Simulation summary

According to HSE06, hexagonal Mg3BN3 (+1.6% (10-10) biaxial strain) has a lattice constant c of 16.27 Å, a density of 2.369 g/cm³, a mean distance to the nearest neighbour of 1.748 Å, a shortest distance from N to its first shell of neighbours of 1.340 Å, a longest distance from N to its first shell of neighbours of 2.068 Å and a strain normal to the (10-10) plane of -1.390 %. Measurements on Mg3BN3 (hexagonal, Mg3BN3(I), low-pressure phase, P63/mmc) find a density of 2.4 g/cm³ (calculated from lattice parameters). Measurements on unstrained Mg3BN3 (P63/mmc) find a = 3.545, c = 16.035 Å (diffraction).
At the SCAN level, MgSc3Ir2 (P4/mmm) shows a formation energy of -0.9 eV per atom.
According to r2SCAN, tetragonal AlAs (P42/mnm) (under uniaxial strain of -1.2% in the [110] direction) has a lattice constant a of 6.865 Å, a lattice constant c of 4.044 Å, a density of 3.552 g/cm³, a mean distance to the nearest neighbour of 2.438 Å, a shortest distance from As to its first shell of neighbours of 2.435 Å and a longest distance from As to its first shell of neighbours of 2.471 Å. Experiment gives unstrained AlAs (cubic, F-43m) a density of 3.76 g/cm³ (300 K).
According to r2SCAN+rVV10, rhombohedral Y2In2GaN5 (R-3m) has a mean electron effective mass of 0.17 electron masses.
At the LDA level, monoclinic ordered Cd0.25Zn0.75WO4 (P2) (remark: doubtful: it includes the strain energy of another functional's geometry) shows a formation energy of -2.2 eV per atom.
At the r2SCAN level, monoclinic ordered Sr2.5Ca0.5Ag2Li (C2/m) shows a density of states within about 0.4 eV of the Fermi level of 0.748 states/eV per atom.
According to HSE06, HP-Bi2O3 (-1.6% (10-10) biaxial strain) has a computed smallest direct gap of 2.688 eV, an energy relative to the unstrained cell of 2.399 meV/atom and a mean in-plane stress, positive in tension of -1.483 GPa. In experiments on unstrained Bi2O3 (β, tetragonal, P-421c), the band gap is 2.58 eV.
At the PET-MAD-S 1.6 (machine-learned potential) level, LaScGa2 (P4/mmm) (+0.5% uniaxial strain along [001]) shows a lowest optical phonon at the zone centre (negative if imaginary) of 74.85 cm⁻¹.
At the PBEsol level, triclinic Cs2LiAg3Cl4I2 (P1) shows a mean electron effective mass of 0.42 electron masses.
According to r2SCAN, tetragonal Na2LiSbSe4 (I-4) (remark: without LO-TO splitting) has a highest zone-center phonon frequency of 374 cm⁻¹.
According to SevenNet-0 (machine-learned potential), BaAu2Sn (R-3m) (remark: without LO-TO splitting) has a highest zone-center phonon frequency of 78 cm⁻¹.
At the r2SCAN level, orthorhombic ZrCd2 (Fddd) shows a volume of 22 Å³ per atom.
At the r2SCAN+rVV10 level, orthorhombic CaSnO3 (Imma) (remark: doubtful: it includes the strain energy of another functional's geometry) shows a formation energy of -2.6 eV per atom.
According to vdW-DF2, monoclinic HfSTe (C2/m) has a formation energy of -1.3 eV per atom.
At the r2SCAN level, CsMg4PAs2 (P4/mmm) shows a lattice constant a of 4.434 Å, a lattice constant c of 10.73 Å, a density of 3.236 g/cm³, a mean distance to the nearest neighbour of 2.781 Å, a shortest distance from Cs to its first shell of neighbours of 3.944 Å and a longest distance from Cs to its first shell of neighbours of 4.434 Å.
At the r2SCAN-L level, FeB-type HfSi shows a volume of 17 Å³ per atom. In experiments on HfSi (Pnma), the volume is 16.97 Å³/atom (diffraction).